First-principles data

At the PBEsol level, CdHgZn₃Te₅ in R3m shows a volume of 30.4 Å3/atom.

At the SOGGA11 level, Ni₂Pt in P-3m1 shows a volume of 13.2 Å3/atom.

According to HSE06+D3(BJ), V₂SSe₂Te in P3m1 has a volume of 20.0 Å3/atom.

Measurements on PtS2 (P-3m1) at ambient pressure find a volume of 18.26 Å³/atom (diffraction). At the r2SCAN+D3(BJ) level, 1T-PtS₂ (under an applied pressure of 1.5 GPa) shows a volume of 17.6 Å3/atom.

According to PET-MAD-S 1.6 (machine-learned potential), Cu2InGaSe4 in I-4 has a volume of 25.0 Å3/atom.

According to PBEsol, SnZn₄Te₅ in Imm2 has a volume of 30.5 Å3/atom.

According to PBEsol, In₄PAsSb₂ in Pmm2 has a volume of 30.5 Å3/atom.

At the optB86b-vdW level, AgPt in P4/mmm ((1,1) superlattice) shows a volume of 16.1 Å3/atom.

At the OFR2 level, NaAuSnSe2 in P2/c shows a volume of 26.1 Å3/atom.

According to PET-OMAD-S (machine-learned potential), TiNb₂VN₄ in Pmm2 has a volume of 9.6 Å3/atom.

According to MACE-MPA-0 (machine-learned potential), In₂Ga₃P₂As₃ in Imm2 has a volume of 24.9 Å3/atom.

At the vdW-DF3-opt2 level, LaPdIn₂Si in Imm2 shows a volume of 22.0 Å3/atom.

According to HSE06, Y₂Ir₂Cu in Immm has a volume of 19.5 Å3/atom.

At the r2SCAN level, TaW4Ru in P-3m1 shows a volume of 15.8 Å3/atom.

According to r2SCAN+D3(BJ), ZnSiN₂ in R3m has a volume of 10.4 Å3/atom.

At the SCAN level, TaSi in P2₁3 shows a volume of 15.6 Å3/atom.

At the r2SCAN level, Hf₂CuIr in Fm-3m shows a volume of 17.0 Å3/atom.

At the PBEsol level, YSc3Cu4 in P4/mmm shows a volume of 17.4 Å3/atom.

At the GFN1-xTB (tight binding) level, GaAl4As4Sb in I-4m2 shows a volume of 22.9 Å3/atom.

According to HSE06, Sr₂FeO₃ in Immm (remark: doubtful) has a volume of 15.0 Å3/atom.

At the r2SCAN level, Cd₂Sn₂As₂BiSb in C2 (under an applied pressure of 1 GPa) shows a volume of 31.5 Å3/atom.

When Zn2P2O7 (C2/c) is measured, the volume is 11.02 Å³/atom (350 K, diffraction). According to GAM, β-Zn₂P₂O₇ has a volume of 11.3 Å3/atom.

According to MACE-MPA-0 (machine-learned potential), ScZnNiIn in F-43m has a volume of 16.7 Å3/atom.

At the PET-OMat-S (machine-learned potential) level, CuPt-ordered Ga2SbAs in R3m (1 + 1 superlattice) shows a volume of 26.9 Å3/atom.